Simulation summary

Compound	Space group	System	experimental value	Functional	Remark	Result
SrNiO2	Cmcm	spin-paired calculation	-	DFT-PBEsol	doubtful	D(E) averaged from about 0.4 eV below to about 0.4 eV above E_F 0.460 states/eV per atom
Sn2SSe	R-3m	R-3m ordering, 38% unlike pairs	-	DFT-PBEsol	-	mean atomic volume 25 Å3/atom
TaVN2	Imm2	-	-	PET-OMAD-S (machine-learned potential)	-	VRH shear modulus G 219.6 GPa; Young's modulus E in the Hill approximation 534.2 GPa; Poisson's ratio ν_H in the Hill approximation 0.216; polycrystalline longitudinal sound velocity 7.347 km s⁻¹; v_t (polycrystal) 4.419 km s⁻¹; θ_D from elastic constants 684.7 K
HgZnS2	P3m1	-	-	Stillinger-Weber (force field)	-	frequency of the lowest Γ-point optical mode (negative values denote imaginary frequencies) 74.46 cm^-1
Mg2Zn3O5	I-4m2	-	-	rigid-ion Morse (force field)	-	mean atomic volume 12 Å3/atom
CaTi2O5	Pmmn	at 5 GPa	-	PBE+rVV10L	-	hole effective mass m_h* harmonically averaged over directions 2.284 m_0
HfTaNbN3	P21/m	uniaxial strain ∥ [100]: -0.8%	-	PET-OMat-S (machine-learned potential)	-	strain energy E_s 0.629 meV/atom; uniaxial stress σ (positive in tension) -2.244 GPa
PbZrO3	Amm2	+1.5% uniaxial strain along [010]	-	vdW-DF-cx	-	strain energy E_s 1.800 meV/atom; uniaxial stress σ (positive in tension) 2.719 GPa
TiVSi2	Pmm2	-	-	WC	-	D(E) averaged from about 0.2 eV below to about 0.2 eV above E_F 0.589 states/eV per atom; Fermi velocity averaged over the Fermi surface 4.451 10⁵ m/s
VMoSeTe3	P3m1	keeping the WMoSeTe3 lattice	-	DFT-r2SCAN	-	largest local magnetic moment (spin contribution) 1.107 μ_B
CsVAs2O8	C2/m	-	-	PBE+U	-	cell length a 8.573 Å; lattice constant b 5.409 Å; lattice parameter c 9.100 Å; cell angle beta (conventional cell) 94.70 deg
ZrMoN2	P-3m1	-	-	DFT-PBEsol	-	formation energy per atom -1.1 eV/atom
V2O3	Pnma	keeping the Ti2O3 lattice	unstrained V2O3 (C2/c): ordered moment 1.2 μB (for V, neutron diffraction)	DFT-PBE	-	D(E) averaged from about 0.4 eV below to about 0.4 eV above E_F 0.718 states/eV per atom; spin polarization P close to the Fermi level 66.39 %; largest local magnetic moment (spin contribution) 1.699 μ_B
Sc2GaN3	Pm	keeping the In2GaN3 lattice	-	DFT-PBEsol	-	computed direct band gap 2.490 eV
Zr4WC5	R-3m	-	-	vdW-DF-C09	-	mean atomic volume 12 Å3/atom
Tl2BrI	P4/mmm	-	-	DFT-PBEsol	-	crystal density 6.662 g/cc; mean NN distance 3.369 Å; cell length a 4.764 Å; lattice parameter c 6.760 Å; Tl-site bond length averaged over the 6 nearest neighbours 3.373 Å
orthorhombic WTe2	-	uniaxial strain ∥ [010]: +1%	-	DFT-PBE	-	D(E) averaged from about 0.4 eV below to about 0.4 eV above E_F 0.298 states/eV per atom
Ba2InSbSe5	Cmc21	uniaxial strain ∥ [001]: +1.5%	-	PBE0@PBE	-	computed direct band gap 2.662 eV
Pb4HgSnTe6	P-3m1	-	-	PBE0	-	computed direct band gap 1.564 eV
FePtNi2	Pmmm	(001)-plane biaxial strain: +1.2%	-	DFT (LDA)	-	D(E) averaged from about 0.2 eV below to about 0.2 eV above E_F 1.239 states/eV per atom; Fermi velocity averaged over the Fermi surface 2.446 10⁵ m/s; spin polarization P close to the Fermi level -45.33 %; largest local magnetic moment (spin contribution) 2.670 μ_B; strain energy E_s 3.924 meV/atom; mean in-plane stress σ_∥ (positive = tensile) 4.452 GPa
CoCu	R-3m	-	-	SevenNet-l3i5 (machine-learned potential)	-	bulk modulus K 201 GPa
PbS	-	2D form, keeping the SnS lattice	-	DFT (LDA)	doubtful	computed direct band gap 1.283 eV
TaNb2Ru3	P4/mmm	(100)-plane biaxial strain: -2.4%	-	DFT-PBE	-	mean atomic volume 16 Å3/atom
ReO3-type WO3	-	(110)-plane biaxial strain: +0.8%	-	DFT (LDA)	without LO-TO splitting	top zone-centre optical mode 577 cm^-1